Calculations on NiIn2F4 [I4/mmm] with DFT (PBEsol) (remark: not the ground state) yield a total magnetic moment per atom of 0.3 Bohr magnetons per atom.
With DFT (r2SCAN), we obtain for FeRhBa3O6 [R-3c] a total magnetic moment per atom of 0.5 Bohr magnetons per atom.
With DFT (LDA), we obtain for NiBrI [R3m] a total magnetic moment per atom of 0.0 Bohr magnetons per atom.
Calculations on FeNi3 [Pmmn] (+4.5% [100]/[001] shear strain) with DFT (r2SCAN) yield a total magnetic moment per atom of 1.2 Bohr magnetons per atom. Measurements on unstrained FeNi3 (Cu3Au type, Pm-3m) find a saturation moment per atom of 1.2 μB (ordered, approximate).
Calculations on FeVNiO4 [Cc] with PBE+U yield a total magnetic moment per atom of 0.0 Bohr magnetons per atom. In experiments on FeVNiO4 (spinel, Fd-3m), the saturation moment per atom is 0.1 μB.
Calculations on AlCeSrO4 [I4mm] with LDA+U yield a total magnetic moment per atom of 0.1 Bohr magnetons per atom.
Calculations on V2CrK3O8 [P-3m1] with PBE+U yield a total magnetic moment per atom of 0.0 Bohr magnetons per atom.
With PBE+U, we obtain for V3NiAg2O8 [R-3m] a total magnetic moment per atom of 0.4 Bohr magnetons per atom.
Calculations on Co3Y [R-3m] with DFT (LDA) yield a total magnetic moment per atom of 0.5 Bohr magnetons per atom. Experiment gives it a saturation moment per atom of 0.38 μB (crystalline, average Co moment).
With LAK, we obtain for FeNi [R-3m] a total magnetic moment per atom of 1.8 Bohr magnetons per atom. When Fe0.5Ni0.5 (alloy, Fm-3m) is measured, the saturation moment per atom is 1.65 μB (magnetisation).
With PBE+U, we obtain for CrVCoO4 [Imma] a total magnetic moment per atom of 0.3 Bohr magnetons per atom.
Calculations on cerium monotelluride (CeTe) [Fm-3m] with DFT (r2SCAN) yield a total magnetic moment per atom of 0.6 Bohr magnetons per atom.
Calculations on Ir3TaLi4O8 [R-3m] with LAK yield a total magnetic moment per atom of 0.1 Bohr magnetons per atom.
Calculations on MnFePtCo5 [Pmmm] (-1.2% uniaxial strain along [001]) with DFT (PBEsol) (remark: doubtful) yield a total magnetic moment per atom of 1.5 Bohr magnetons per atom.
Calculations on Al3Mn6ZrAs3 [P-6m2] ((0001) in-plane biaxial strain of +3%) with DFT (PBEsol) yield a total magnetic moment per atom of 0.9 Bohr magnetons per atom.
Calculations on Ni2PdCo2Fe5 [P4/mmm] (P = 2 GPa) with DFT (PBE) yield a total magnetic moment per atom of 1.9 Bohr magnetons per atom.
With DFT (PBE), we obtain for AgCo6 [P-3m1] a total magnetic moment per atom of 1.4 Bohr magnetons per atom.
Calculations on SnReS2Se2 [P3m1] with rev-vdW-DF2 yield a total magnetic moment per atom of 0.1 Bohr magnetons per atom.
With DFT (PBE), we obtain for RuZrBa2O6 [P4/mmm] (remark: doubtful) a total magnetic moment per atom of 0.2 Bohr magnetons per atom.
Calculations on PdPtCo2 [P4/mmm] with DFT (PBE) yield a total magnetic moment per atom of 1.1 Bohr magnetons per atom.
With SCAN, we obtain for TiNaNBr [R3m] ((0001) in-plane biaxial strain of +1.5%) a total magnetic moment per atom of 0.2 Bohr magnetons per atom.
Calculations on LaMnSi [P4/nmm] (spins alternating (001) planes) with DFT (LDA) yield a total magnetic moment per atom of 0.0 Bohr magnetons per atom. When LaMnSi (PbFCl type, P4/nmm) is measured, the saturation moment per atom is 0.08 μB.
Calculations on FeAg6O4 [P63mc] with PBE+U yield a total magnetic moment per atom of 0.0 Bohr magnetons per atom.
With DFT (r2SCAN), we obtain for Cr2Rb4O5 [Cm] a total magnetic moment per atom of 0.0 Bohr magnetons per atom.